{"compound": "In2AsSb", "space_group": "R-3m", "system": "biaxially strained by +2% in the (10-10) plane", "method": "DFT-PBE", "c-axis lattice parameter [Å]": 21.97, "ρ [g cm⁻³]": 6.583, "⟨dNN⟩ [Å]": 2.926, "shortest In–neighbor distance in the first coordination shell [Å]": 2.860, "longest In bond length in the first coordination shell [Å]": 3.135, "strain perpendicular to the (10-10) plane [%]": -2.164}
{"compound": "In4P3As", "space_group": "R-3m", "system": "-0.8% biaxial strain in the (10-10) plane", "method": "DFT (r2SCAN)", "electronic density of states near the Fermi level (within about 0.2 eV) [states/eV per atom]": 0.455}
{"compound": "tin hafnium sulfide SnHfS3", "space_group": "Pnma", "system": "uniaxially strained by -1% along [010]", "method": "SevenNet-l3i5 (machine-learned potential)", "volume per atom [Å³ per atom]": 25.1, "experimental value": "unstrained SnHfS3 (Pnma): volume 23.42 Å³/atom (diffraction)"}
{"compound": "hafnium titanium molybdenum silicide Hf2TiMoSi2", "space_group": "P2_1/m", "system": "biaxially strained by -1.2% in the (010) plane", "method": "DFT-PBE", "a-axis length [Å]": 6.852, "lattice parameter b [Å]": 3.615, "c-axis lattice parameter [Å]": 8.145, "ρ [g cm⁻³]": 9.167, "⟨dNN⟩ [Å]": 2.612, "shortest Hf–neighbor distance in the first coordination shell [Å]": 2.720}
{"compound": "AlB2As3", "space_group": "P-3m1", "system": "under 3 GPa", "method": "PBEsol+D3(BJ)", "electronic density of states near the Fermi level (within about 0.4 eV) [states/eV per atom]": 0.327}
{"compound": "Ru-Pt-Ni compound Ru2PtNi", "space_group": "P4/mmm", "method": "SevenNet-l3i5 (machine-learned potential)", "ΔHf [eV atom⁻¹]": 0.11}
{"compound": "Hf-Mo compound HfMo", "space_group": "Pm-3m", "method": "PET-OMat-S (machine-learned potential)", "remark": "without LO-TO splitting", "ω_max(Γ) [cm^-1]": 170}
{"compound": "thallium lead iodide TlPbI3", "space_group": "Pm-3m", "method": "DFT (r2SCAN)", "calculated direct band gap [eV]": 1.643, "experimental value": "TlPbI3 (Cmcm): band gap 2.25 eV (single crystal)"}
{"compound": "tin selenide SnSe2", "system": "nanosheet", "method": "HSEsol", "EA [eV]": 5.26}
{"compound": "InIO3", "space_group": "P63", "method": "r2SCAN+D3(BJ)", "electronic density of states near the Fermi level (within about 0.2 eV) [states/eV per atom]": 0.285}
{"compound": "strontium lead niobium oxide SrPbNb2O6", "space_group": "I-42m", "method": "MACE-MPA-0 (machine-learned potential)", "ΔHf [eV atom⁻¹]": -2.50}
{"compound": "FeCo3", "space_group": "Pmmm", "method": "DFT-PBEsol", "volume per atom [Å³ per atom]": 10.6}